{"formula": "GdCaSeS", "sg": "#99", "xc": "r2SCAN+SOC", "remark": "not the ground state", "net magnetization [μB/atom]": 1.77}
{"formula": "Sn2Zn5Se2Te5", "sg": "R3m", "xc": "PBEsol", "atomic volume [Å³/atom]": 30.0}
{"formula": "Al₄Ga₂LuP₇", "sg": "#44", "xc": "r²SCAN", "calculated lowest direct bandgap [eV]": 1.563}
{"formula": "MnNb₂O₆ (manganese niobate)", "sg": "#136", "lab value": "MnNb2O6 (Pbcn): volume = 11.73 Å³/atom (diffraction)", "xc": "HSE06", "atomic volume [Å³/atom]": 11.7}
{"formula": "Au6InSn", "sg": "Pmmm", "xc": "LDA", "calculated band gap E_g [eV]": 0.00}
{"formula": "CdAg₂SiS₃Te", "sg": "#8", "xc": "PBEsol", "atomic volume [Å³/atom]": 23.4}
{"formula": "C₅H₅Cl₃Hf", "sg": "#11", "case": "P = 1.5 GPa", "xc": "r2SCANh", "calculated band gap E_g [eV]": 4.77}
{"formula": "LaPtSbO6", "sg": "P312", "case": "-2.4% biaxial strain in the (10-10) plane", "xc": "HSE06+BSE", "remark": "doubtful", "lowest direct exciton binding energy [eV]": 1.760}
{"formula": "TaLaSr₂O₆", "sg": "#148", "xc": "PBEsol", "bulk modulus K [GPa]": 128}
{"formula": "TlSrO₆I", "sg": "#149", "case": "[11̄00] axis strained uniaxially by -3%", "xc": "PET-OMAD-S+D3(BJ) (machine-learned potential)", "atomic volume [Å³/atom]": 15.1}
{"formula": "CuAu₃", "sg": "#221", "case": "ε_biax = +2% in the (111) plane", "lab value": "unstrained CuAu3 (Pm-3m): volume = 17.07 Å³/atom (diffraction)", "xc": "r²SCAN", "atomic volume [Å³/atom]": 16.4}
{"formula": "Al₇P₂As₃Sb₂", "sg": "#8", "xc": "PBEsol", "atomic volume [Å³/atom]": 23.8}